Computed values

In2GaAs3 (space group Cmc21) by GGA-PBEsol -> lowest optical phonon at the zone centre (negative if imaginary) 37.95 cm⁻¹, mean lattice thermal conductivity at 300 K 11.47 W/(m K), mean lattice thermal conductivity at 300 K with a single isotope of each element 11.50 W/(m K)
Rb2LiAlF6 (space group Fm-3m) by r2SCAN meta-GGA -> static dielectric constant 9.9
D022 TiAl3 (space group I4/mmm) by LAK -> density of states within about 0.2 eV of the Fermi level 0.396 states/eV per atom, mean Fermi velocity 5.168 10⁵ m/s
GaAl4As3Sb2 (space group R3m) by optPBE-vdW -> mean electron effective mass 0.09 m_e
PdSi2 (space group Fm-3m) by DFT-LDA -> formation energy -0.28 eV/atom
ordered InSe2.5S0.5 (space group P1), -1% uniaxial strain parallel to [001] by HSE06+D3(BJ) -> lowest optical phonon at the zone centre (negative if imaginary) 38.89 cm⁻¹
PdCu (space group R-3m), keeping the PdAg lattice by DFT-LDA -> resistivity times mean free path, ρλ (in the basal plane) 7.920 10⁻¹⁶ Ω m², resistivity times mean free path, ρλ (along c) 12.70 10⁻¹⁶ Ω m²
RbMgAuSe2 (space group Cmme), keeping the RbMgAuTe2 lattice by evGW0@r²SCAN -> computed smallest direct gap 3.437 eV
In4BPSb4 (space group R3m) by PET-OMAD-S (machine-learned potential) -> bulk modulus 50 GPa
In2AlPAs2 (space group Cm) by DFT-LDA -> volume 24.8 Å³/atom
NaLi3TiS4 (space group P-43m) by DFT-LDA -> mean electron effective mass 1.66 m_e
Pt2SSe2Te (space group P3m1) by HSE06 hybrid DFT -> computed smallest direct gap 1.258 eV
ReVB2 (space group Amm2) by PET-OMat-S (machine-learned potential) -> formation energy -0.56 eV/atom
WRuAg2 (space group Amm2) by HSE06 hybrid DFT -> density of states within about 0.2 eV of the Fermi level 0.390 states/eV per atom
MgZnTiSnO6 (space group R3) by MACE-MPA-0 (machine-learned potential) -> formation energy -2.37 eV/atom
delta-AuSn (space group P63/mmc) by vdW-DF2 -> density of states within about 0.2 eV of the Fermi level 0.415 states/eV per atom, mean Fermi velocity 10.03 10⁵ m/s
ordered Sn0.25Si0.75 (space group Cmcm) by GGA-PBEsol (remark: without LO-TO splitting) -> highest zone-center phonon frequency 470 cm-1
monteponite (CdO), under biaxial strain of +1.6% in the (001) plane by HSE06 hybrid DFT (remark: doubtful) -> computed band gap 0.77 eV; vs lab value: unstrained CdO (Fm-3m): optical gap = 2.5 eV
MgCd2S2Se (space group Imm2), pressurized to 2 GPa by PET-MAD-S 1.6+D3(BJ) (machine-learned potential) (remark: without LO-TO splitting) -> highest zone-center phonon frequency 367 cm-1
Mg2NF (space group I41/amd), +2% biaxial strain in the (110) plane, other dimensions held by GGA-PBEsol -> computed smallest direct gap 2.102 eV
Mg3STe2 (space group P-3m1), under biaxial strain of -1% in the (10-10) plane by GGA-PBEsol -> energy relative to the unstrained cell 1.657 meV/atom, mean in-plane stress, positive in tension -1.180 GPa
SnZrCl6 (space group R-3), +1.6% [0001] uniaxial strain, lateral dimensions fixed by DFT-LDA (remark: without LO-TO splitting) -> highest zone-center phonon frequency 329 cm-1
Ru2Cu (space group I4/mmm), on the lattice of Ru2Pt by r2SCAN meta-GGA -> resistivity from phonons at 300 K (in the basal plane) 8.961 μΩ cm, resistivity from phonons at 300 K (along c) 15.61 μΩ cm, electrons' mean free path at 300 K 6.596 nm
W2C (space group R-3m) by r2SCAN meta-GGA -> lowest optical phonon at the zone centre (negative if imaginary) 110.1 cm⁻¹, resistivity from phonons at 300 K (in the basal plane) 12.69 μΩ cm, resistivity from phonons at 300 K (along c) 18.34 μΩ cm, electron-phonon coupling constant λ 0.536, electrons' mean free path at 300 K 6.318 nm; vs lab value: W2C (α): resistivity = 80 μΩ cm (298 K); W2C (β): resistivity = 81 μΩ cm (293 K)
Au2In2SnSb (space group R3m) by GGA-PBEsol -> elastic constant C33 89.29 GPa, elastic constant C44 11.06 GPa, Poisson's ratio (Hill average) 0.429, longitudinal speed of sound in a polycrystal 3.038 km/s, transverse speed of sound in a polycrystal 1.068 km/s, elastic Debye temperature 124.7 K
In4BiSb3 (space group P-43m) by r2SCAN meta-GGA -> bulk modulus 42 GPa
HfCo2Cu (space group P4/mmm) by GGA-PBEsol -> density of states within about 0.2 eV of the Fermi level 0.920 states/eV per atom, mean Fermi velocity 1.993 10⁵ m/s, spin polarisation near the Fermi level -71.13 %, largest spin moment on one atom 0.380 μB
In3AlP3Sb (space group R3m) by GGA-PBEsol -> volume 26.1 Å³/atom
orthorhombic AgAlO2, +4.5% uniaxial strain parallel to [001] by evGW@r²SCAN -> computed smallest direct gap 3.282 eV
B19 MoIr, -1% uniaxial strain parallel to [001] by HSE06 hybrid DFT -> computed band gap 0.00 eV; vs lab value: unstrained MoIr (Pmma): band gap = 0 eV (a metal, no gap)
Hf2ZrGa3 (space group Cmmm), under biaxial strain of +0.75% in the (001) plane by MACE-MPA-0 (machine-learned potential) (remark: without LO-TO splitting) -> highest zone-center phonon frequency 180 cm-1
cinnabar-type CdTe, -0.5% uniaxial strain parallel to [1-100] by HSE06 hybrid DFT -> volume 31.3 Å³/atom; vs lab value: unstrained CdTe (F-43m): volume = 34.01 Å³/atom (diffraction)